Simulation summary

We ran r2SCAN on Pb2SnS3 in Immm (+0.5% biaxial strain in the (010) plane) and found that its volume per atom is 26.2 Å³ per atom.
In experiments on NaBeSb (P63/mmc), the volume is 23.10 Å³/atom (diffraction). When NaBeSb in P-6m2 is calculated with ωB97X, the volume per atom is 24.6 Å³ per atom.
When Ga2BAs3 in I-4m2 (-1.5% biaxial strain in the (001) plane) is calculated with r2SCAN, the volume per atom is 19.2 Å³ per atom.
We ran PET-OMat-S (machine-learned potential) on TiRuSi2 in Pmn21 and found that its volume per atom is 14.0 Å³ per atom.
We ran PBEsol on Pb2Zn5S5Te2 in R3m and found that its volume per atom is 25.3 Å³ per atom.
When Y2Ir2Cd in Immm is calculated with PBEsol, the volume per atom is 20.8 Å³ per atom.
When GaSBr in C2/m is calculated with HSE06+D3, the volume per atom is 27.7 Å³ per atom.
We ran r2SCAN on TiV2C2 in C2/m and found that its volume per atom is 11.1 Å³ per atom.
In the lab, Ag3AsS4 (Pmn21) shows a volume of 22.33 Å³/atom (diffraction). When Ag3AsS4 (silver tetrathioarsenate) in I-42m is calculated with r2SCAN, the volume per atom is 22.7 Å³ per atom.
We ran r2SCAN on BaMgAg in P-6m2 and found that its volume per atom is 33.3 Å³ per atom.
When Cd5SSeTe3 in R3m (+1.6% uniaxial strain along [0001]) is calculated with PET-OMAD-S (machine-learned potential), the volume per atom is 31.2 Å³ per atom.
When CsTaAs2 in I-42d is calculated with r2SCAN, the volume per atom is 38.1 Å³ per atom.